Within PBE+D3(BJ), Se in P3121 is found to have a volume of 24.3 Å^3/atom. Experimentally, Se (P3121) has a volume of 27.10 Å³/atom (diffraction).

Within PBE, trigonal ordered Mg$_{0.2}$Zn$_{0.8}$O in P3m1 (P3m1 configuration, 20% heteroatomic pairs) is found to have a calculated minimum vertical band gap of 0.969 eV. In the lab, Mg0.2Zn0.8O (alloy, Fm-3m) shows a smallest direct gap of 4.73 eV (film, abstract says band gap).

orthorhombic Ru$_2$WTa in Pmmm was studied in LAK, where its calculated band-gap energy equals 0.00 eV.

monoclinic CrInBr$_3$ in P2$_1$/c ((001) in-plane biaxial strain of -1.5%, no out-of-plane cell relaxation) was studied in rev-vdW-DF2, where its highest spin moment of any atom equals 3.637 μ_B, its E$_{strained}$ − E$_{unstrained}$ equals 2.151 meV atom⁻¹ and its avg. in-plane stress (+ = tension) equals -0.754 GPa.

BaFe2HfO6 in R3 (-1.2% biaxial strain in the (0001) plane) was studied in PET-OMat-S+D3(BJ) (machine-learned potential), where its E$_{strained}$ − E$_{unstrained}$ equals 3.572 meV atom⁻¹ and its avg. in-plane stress (+ = tension) equals -3.853 GPa.

cubic InRhLi$_2$ in F$\bar{4}$3m was studied in r2SCAN, where its DOS within ~0.2 eV of E$_F$ equals 0.341 states/eV per atom and its average v$_F$ equals 7.915 10⁵ m/s.

Within MACE-MPA-0 (machine-learned potential), rhombohedral Pb$_7$Sn$_2$Si in R3m is found to have an E$_f$ of 0.29 eV atom⁻¹.

low quartz (silica) (ε$_{biax}$ = +0.75% in the (11$\bar{2}$0) plane) was studied in PBE, where its calculated minimum vertical band gap equals 6.170 eV. Measurements on unstrained SiO2 (P42/mnm) find an optical gap of 8.75 eV (single crystal, 290 K, optical absorption threshold).

Within PBEsol, monoclinic ordered NiP$_{0.5}$As$_{0.5}$ in C2/m (at a pressure of 2 GPa) is found to have an a-axis length of 11.46 angstrom, a cell length b of 3.482 angstrom, a c-axis lattice parameter of 6.036 angstrom, a D$_{calc}$ of 7.197 g/cm^3, an average nearest-neighbor distance of 2.287 angstrom and a minimum first-shell distance around Ni of 2.240 angstrom.

tetragonal WSnO$_5$ in I4mm (at a pressure of 2 GPa) was studied in PBEsol, where its calculated band-gap energy equals 2.22 eV.

orthorhombic AlB$_3$N$_4$ in Pmm2 (at a pressure of 4 GPa) was studied in GFN1-xTB (tight binding), where its volume equals 9.7 Å^3/atom.

cubic BaTiO3 in Pm-3m was studied in HSE06, where its calculated band-gap energy equals 3.29 eV. Experiment gives it a band gap of 3.41 eV (thermal gap from high-temperature equilibrium conductivity (above 600 C), conductivity minimum vs PO2).